Calculations on PtCdBr$_{6}$ (R$\bar{3}$m) with PET-MAD-S 1.6+D3(BJ) (machine-learned potential) yield a volume of 35.5 Å³ per atom.

Calculations on ordered W$_{0.75}$Mo$_{0.25}$O$_{3}$ (Pmm2) with DFT-PBEsol yield a volume of 13.9 Å³ per atom.

Calculations on Ga$_{5}$InAs$_{5}$Sb (P3m1) ((0001)-plane biaxial strain: -1.2%) with SevenNet-l3i5 (machine-learned potential) yield a volume of 25.4 Å³ per atom.

Calculations on PdPtV$_{6}$ (Pm$\bar{3}$) ((001)-plane biaxial strain: +0.75%) with DFT-PBEsol yield a volume of 13.5 Å³ per atom.

Calculations on AuYO$_{2}$ (P6$_{3}$/mmc) ((0001)-plane biaxial strain: +1.5%) with DFT-PBE yield a volume of 17.2 Å³ per atom.

Calculations on LaLiCs$_{2}$Cl$_{6}$ (I4/mmm) with CHGNet 0.3.0 (machine-learned potential) yield a volume of 32.0 Å³ per atom.

Calculations on GaInPAs (P3m1) (-1% [0001] uniaxial strain) with PET-MAD-S 1.6 (machine-learned potential) yield a volume of 24.1 Å³ per atom.

Calculations on ZnSnO$_{2}$ (P4mm) with DFT (LDA) yield a volume of 16.1 Å³ per atom.

Calculations on Pt$_{2}$CrDy$_{3}$Sb$_{3}$ (I4$_{1}$md) with DFT-PBE yield a volume of 24.0 Å³ per atom.

Experiment gives SnCsF3 (P21/c) a volume of 22.72 Å³/atom (296 K, diffraction). Calculations on cubic perovskite SnCsF$_{3}$ with DFT (LDA) yield a volume of 19.6 Å³ per atom.

With DFT-PBEsol, we obtain for Sn$_{2}$Cu$_{5}$Ag (Pm) a volume of 14.6 Å³ per atom.

Calculations on In$_{2}$V$_{4}$BO (P$\bar{3}$m1) with DFT-PBEsol yield a volume of 13.5 Å³ per atom.

With revTPSS, we obtain for ordered Ge$_{0.25}$Si$_{0.75}$ (P$\bar{4}$m2) a volume of 20.8 Å³ per atom.

Calculations on full-Heusler Li2NaSb (Fm-3m) with PET-OMAD-S+D3(BJ) (machine-learned potential) yield a volume of 17.8 Å³ per atom.

Calculations on Sn$_{3}$S$_{5}$Se (P3m1) ((0001)-plane biaxial strain: -0.75%) with PBE+D3(BJ) yield a volume of 22.8 Å³ per atom.

With DFT-r2SCAN, we obtain for ordered Zr$_{0.5}$Ti$_{4.5}$Ge$_{3}$ (Amm2) a volume of 16.4 Å³ per atom.